Computed values

At the MACE-MPA-0 (machine-learned potential) level, Ag2GeTe2Se in Cmc21 shows a lowest ω_opt(Γ) (< 0 if imaginary) of 24.27 cm^-1.
According to r2SCAN, CsAgBr2 in P4/mmm, tetragonal has a volume per atom of 37 Å³ per atom. Experiment gives CsAgBr2 (Cmcm) a volume of 33.86 Å³/atom (diffraction).
At the TM level, K2PdH2 in I4/mmm, tetragonal shows a formation energy per atom of -0.2 eV per atom.
According to sX-LDA, ordered Ga0.5Al0.5N in P4/nmm, tetragonal has a calculated smallest valence-to-conduction band gap at the same k-point of 3.274 eV.
According to PET-MAD-S 1.6 (machine-learned potential), ordered NaSn0.5Ge0.5Cl3 in R3, rhombohedral has an incompressibility of 7 GPa.
At the HSE06 level, Sr2Cu2MgO2Se2 in I4/mmm shows an elastic stiffness constant C13 of 41.37 GPa, an elastic stiffness constant C33 of 98.51 GPa, an elastic stiffness constant C44 of 42.78 GPa, a Voigt-Reuss-Hill Poisson ratio ν_VRH of 0.236, a longitudinal sound velocity vl (polycrystalline) of 4.985 km/s and a S-wave velocity of the polycrystalline material of 2.931 km/s.
At the r2SCAN level, Sr4PbSe5 in I4/m, tetragonal shows a volume per atom of 31 Å³ per atom.
According to r2SCAN, AgAlS2 in P4_2/m, tetragonal has a lowest ω_opt(Γ) (< 0 if imaginary) of 39.17 cm^-1.
At the HSE06 level, Cu2SnO2 in C2/c, monoclinic (remark: doubtful: it includes the strain energy of another functional's geometry) shows a formation energy per atom of -0.8 eV per atom.
At the PBEsol level, ordered CaCuAs0.5Sb0.5 in P-6m2, hexagonal (-1.2% (10-10) biaxial strain) shows an electronic density of states near the Fermi level (within about 0.2 eV) of 0.180 states/eV per atom, an energy relative to the unstrained structure of 2.338 meV atom⁻¹ and an avg. in-plane stress (+ = tension) of -1.530 GPa.
According to HSE06, InGa5BN7 in R3m has a calculated bandgap energy of 1.9 eV.
According to vdW-DF3-opt2, ordered InP0.75As0.25 in P3m1, trigonal (+2.4% [0001] uniaxial strain) has a calculated bandgap energy of 0.0 eV.
At the r2SCAN level, V4N3 in I4/mmm, tetragonal shows a volume per atom of 9 Å³ per atom.
According to r²SCAN+D3(BJ), B1 InAs (-4.5% [110] uniaxial strain) has a volume per atom of 22 Å³ per atom. Measurements on unstrained InAs (F-43m) find a volume of 27.79 Å³/atom (diffraction).
According to mTASK, HfTiO4 in P21/m has a calculated bandgap energy of 4.8 eV. As measured, HfTiO4 (orthorhombic, Pbcn) has an optical gap of 3.42 eV (nanostructure, nanocrystalline sputtered film, allowed indirect transition, optical transmission).
According to PBEsol, SrLa in P4/nmm, tetragonal (remark: without LO-TO splitting) has an ω_max(Γ) of 112 cm^-1.
According to HSE06, Pb2CaSbBr2Cl in P4/mmm (remark: without LO-TO splitting) has an ω_max(Γ) of 193 cm^-1.
According to optB86b-vdW, Rb2ZnGeTe4 in I-42m, tetragonal has a volume per atom of 33 Å³ per atom.
At the PBEsol level, Cu2ZnIn2Se2S3 in Cm, monoclinic shows a S-wave velocity of the polycrystalline material of 2.242 km/s and a Debye temperature (elastic) of 268.5 K.
At the HSE06 level, SrCu2Se2 in P-3m1, trigonal shows a lowest ω_opt(Γ) (< 0 if imaginary) of 50.84 cm^-1.
At the HSE06 level, ScAgCd2 in Fm-3m, cubic (+0.8% (111) biaxial strain) shows a calculated bandgap energy of 0.0 eV.
According to PBEsol, AsCrF6 in R-3, rhombohedral has a volume per atom of 13 Å³ per atom.
At the rVV10 level, ordered TiS0.5Se0.5Te in P3m1, trigonal (remark: without LO-TO splitting) shows an ω_max(Γ) of 326 cm^-1.
According to HSE06, BeCu2GeTe4 in I-4 has a calculated bandgap energy of 0.8 eV.